PBEsol+SOC gives GdCrO4 in No. 141 a net magnetization of 1.33 Bohr magnetons per atom. When GdCrO4 (I41/amd) is measured, the saturation moment per atom is 1.312 μB (powder, 4 K, SQUID magnetometry at 9 T).
HSE predicts that a CoPt8(100) slab in No. 139 (film 8.2 angstroms in thickness) has a net magnetization of 0.68 Bohr magnetons per atom.
GGA-PBEsol gives a (110) film of CrMnAl2 (about 10 Å thick, with Ga for the outermost Al) (remark: doubtful) a net magnetization of 0.00 Bohr magnetons per atom.
r²SCAN predicts that a L12 VCo3(111) slab (film 6.0 angstroms in thickness) (remark: doubtful) has a net magnetization of 0.60 Bohr magnetons per atom.
GGA-PBEsol gives an AgTl2CrCl6(010) slab in No. 12 (film 10.3 angstroms in thickness) a net magnetization of 0.30 Bohr magnetons per atom.
HSE gives ScMn2Al5 in No. 139 a net magnetization of 0.86 Bohr magnetons per atom.
r²SCAN predicts that a (101) thin film of AuCu8 (~10 Å thick ({311} of the parent cubic lattice), outermost Cu replaced by Mn) has a net magnetization of 1.00 Bohr magnetons per atom.
GGA-PBEsol gives a VS(11-20) slab in No. 187 (film 9.3 angstroms in thickness) a net magnetization of 0.30 Bohr magnetons per atom.
HISS gives a NiTi2O5(001) slab in No. 63 (film 9.8 angstroms in thickness) a net magnetization of 0.25 Bohr magnetons per atom.
N12 predicts that a Mn3Ga2Al2(100) slab in No. 12 (film 8.1 angstroms in thickness) has a net magnetization of 1.07 Bohr magnetons per atom.
PBEsol+SOC predicts that a VNi(001) slab in No. 129 (film 10.8 angstroms in thickness) has a net magnetization of 0.40 Bohr magnetons per atom.
HSE predicts that a Fe3B(010) slab in No. 62 (film 9.8 angstroms in thickness) has a net magnetization of 2.03 Bohr magnetons per atom.
r2SCAN+rVV10 gives MnCo2Pb in No. 225 a net magnetization of 1.36 Bohr magnetons per atom.
HISS gives a Fe4IrAl5(110) slab in No. 123 (film 4.1 angstroms in thickness) a net magnetization of 1.14 Bohr magnetons per atom.
LDA gives Ca2CuAgCoO2S2 in No. 119 a net magnetization of 0.19 Bohr magnetons per atom.
r2SCAN+rVV10 gives K2MnHgCl6 in P-1 (remark: not the ground state) a net magnetization of 0.50 Bohr magnetons per atom.
TM predicts that SrCuFeCoF8 in No. 35 has a net magnetization of 0.67 Bohr magnetons per atom.
GGA-PBEsol gives a Co2Pt5Ni3(100) slab in No. 12 (film 8.1 angstroms in thickness) a net magnetization of 0.80 Bohr magnetons per atom.
TM predicts that FePt5 in P4/mmm has a net magnetization of 0.60 Bohr magnetons per atom.
GGA-PBEsol gives Fe3Pt2Ni in No. 123 a net magnetization of 1.61 Bohr magnetons per atom.
r²SCAN predicts that Ti2Nb2Mo2CoCu in No. 115 has a net magnetization of 0.14 Bohr magnetons per atom.
r²SCAN gives a (100) thin film of FePt8 (~8 Å thick ({110} of the parent cubic lattice), outermost Pt replaced by Cu) a net magnetization of 0.50 Bohr magnetons per atom.
HSE gives Mn3Si4 in No. 139 a net magnetization of 0.13 Bohr magnetons per atom.
vdW-DF-cx predicts that a (100) film of HfNb2Si2 (about 10 Å thick (on the ordered crystal's own axes), with Ti for the outermost Nb) has a net magnetization of 0.05 Bohr magnetons per atom.
LDA gives a Sr2CoPtO6(100) slab in No. 87 (film 10.5 angstroms in thickness) a net magnetization of 0.30 Bohr magnetons per atom.
HSE predicts that K2IrCl2Br4 in No. 12 has a net magnetization of 0.11 Bohr magnetons per atom.
vdW-DF predicts that a (100) thin film of RuIn3 (~10 Å thick, outermost In replaced by Tl) has a net magnetization of 0.04 Bohr magnetons per atom.
LDA predicts that 1T-VS2 in P-3m1 has a net magnetization of 0.00 Bohr magnetons per atom.
PBEsol+U gives the (10-10) surface of Sn2NiF6 in P-3 (10.1 Å film) a net magnetization of 0.22 Bohr magnetons per atom.
HISS gives a HfMnIrRh(110) slab in No. 216 (film 4.4 angstroms in thickness) a net magnetization of 1.20 Bohr magnetons per atom.
r²SCAN predicts that a Fe6Co(0001) slab in No. 166 (film 5.7 angstroms in thickness) has a net magnetization of 2.69 Bohr magnetons per atom.
r²SCAN gives FeRu2Ni2Cu in No. 5 (remark: not the ground state) a net magnetization of 1.03 Bohr magnetons per atom.